Calculated properties

formula, symmetry, system, experimental value, theory, remark, result
B2 PdCu, "Pm-3m, cubic", "(001) biaxial strain, ε = +1.2%", "unstrained PdCu (Pm-3m): band gap 0 eV (metallic, no gap)", GGA-PBEsol, -, calculated E_gap 0.00 eV
L12 ZrIr3, "Pm-3m, cubic", "(001) biaxial strain, ε = -1.5%", unstrained ZrIr3 (Pm-3m): volume 15.33 Å³/atom (diffraction), LDA, -, mean atomic volume 14.9 Å³/atom
rock salt lanthanum monosulfide, -, "(001) biaxial strain, ε = -2%", unstrained LaS (Fm-3m): volume 25.08 Å³/atom (diffraction), r²SCAN, -, mean atomic volume 24.6 Å³/atom
zinc blende aluminum nitride, -, -, -, GGA-PBEsol, doubtful, hole conductivity effective mass (directional harmonic mean) 0.653 m_e
lithium fluoride, "Fm-3m, cubic", -, -, GGA-PBE, -, electron effective mass 0.81 m_e
CaCd2As2, "P-3m1, trigonal", -, -, GGA-PBEsol, -, calculated lowest direct band-gap energy E_dir 0.269 eV
rock salt strontium sulfide, "Fm-3m, cubic", "(001) biaxial strain, ε = +2.4%", "unstrained SrS (cubic, Fm-3m): density 3.7 g/cm³ (288 K)", GGA-PBEsol, -, volumetric mass density 3.591 g/cm^3; mean NN distance 2.963 Å; shortest S nearest-neighbour distance 2.963 Å; longest S bond length in the first coordination shell 3.056 Å; lattice strain Δd/d0 of the (001) planes -0.709 %
TaTiC, "R3m, rhombohedral", -, -, WC, -, density of states within about 0.2 eV of the Fermi energy 0.690 states/eV per atom; mean magnitude of the group velocity on the Fermi surface 3.534 10⁵ m/s
tetragonal CrB, I41/amd, -, -, GGA-PBEsol, without LO-TO splitting, highest phonon wavenumber at q = 0 (without LO–TO splitting) 840 1/cm
RbTlO2, "R-3m, rhombohedral", -, -, LDA, -, calculated E_gap 1.02 eV
diamond cubic tin, -, "(001) biaxial strain, ε = +0.5%", "Sn (alpha-Sn, diamond structure, Fd-3m): highest zone-centre phonon 197 cm⁻¹ (film, Raman spectroscopy)", GFN1-xTB (tight binding), without LO-TO splitting, highest phonon wavenumber at q = 0 (without LO–TO splitting) 213 1/cm
ScAlN2, "P4/mmm, tetragonal", "[110] axis strained by -1.5%, remaining dimensions unchanged", -, LDA, -, calculated lowest direct band-gap energy E_dir 0.487 eV
B2 rhodium aluminide, "Pm-3m, cubic", -, -, GGA-PBE, -, density of states within about 0.2 eV of the Fermi energy 0.266 states/eV per atom; mean magnitude of the group velocity on the Fermi surface 5.750 10⁵ m/s
NbWMo2, "Cmmm, orthorhombic", -, -, GGA-PBEsol, -, mean atomic volume 15.9 Å³/atom
AlB2N2P, "P3m1, trigonal", "(0001) biaxial strain, ε = -3%", -, r²SCAN, -, lattice parameter along the a axis 2.898 Å; lattice constant c 7.490 Å; volumetric mass density 3.280 g/cm^3; mean NN distance 1.643 Å; shortest Al nearest-neighbour distance 1.817 Å; longest Al bond length in the first coordination shell 1.817 Å
RhAgCu2, P4/mmm, -, -, GGA-PBEsol, -, density of states within about 0.2 eV of the Fermi energy 0.607 states/eV per atom; mean magnitude of the group velocity on the Fermi surface 4.546 10⁵ m/s; G_VRH 43.03 GPa; VRH Young's modulus 119.6 GPa; elastic constant C11 306.5 GPa; elastic constant C12 60.58 GPa
LaRhGa3, "I4mm, tetragonal", -, -, GGA-PBE, -, density of states within about 0.2 eV of the Fermi energy 0.630 states/eV per atom
NiCuAl, P3m1, -, -, r²SCAN, -, bulk modulus K 152 GPa
silicon-I, -, -, "Poisson's ratio 0.28 (cubic), Knoop hardness 1150 kgf/mm² (cubic, 298 K), longitudinal speed of sound 8.43 km/s (approximate, anisotropic), transverse speed of sound 5.34 km/s, Debye temperature 625 K (diamond type)", GGA-PBEsol, -, VRH Poisson's ratio 0.231; Vickers hardness (empirical model) 9.301 GPa; isotropic aggregate VP 8.700 km s⁻¹; S-wave velocity of the polycrystalline material 5.149 km s⁻¹; ΘD (elastic) 624.8 K
silver, "Fm-3m, cubic", under 10 GPa, "Ag (Fm-3m) at ambient pressure: plasma energy 9.1 eV (300 K, infrared Drude fit)", PBE+D3(BJ), -, "density of states within about 0.2 eV of the Fermi energy 0.251 states/eV per atom; mean magnitude of the group velocity on the Fermi surface 14.57 10⁵ m/s; polarization-averaged intraband plasma energy 9.491 eV; bulk resistivity × MFP, directional mean 8.046 10⁻¹⁶ Ω m²"
chalcopyrite silver indium sulfide, "I-42d, tetragonal", -, volume 24.16 Å³/atom (diffraction), GGA-PBE, -, mean atomic volume 25.2 Å³/atom
B2 MgLa, Pm-3m, -, -, LDA, without LO-TO splitting, highest phonon wavenumber at q = 0 (without LO–TO splitting) 208 1/cm
Cs2ICl, "P4/mmm, tetragonal", -, -, LDA, doubtful: the cell and its end members may not have kept one structure, alloy formation enthalpy from the Pm-3m parent compounds CsCl and CsI 53.81 meV per atom
ZrSiC2, P3m1, +2.4% uniaxial strain along [11-20], -, rSCAN, -, hole conductivity effective mass (directional harmonic mean) 0.324 m_e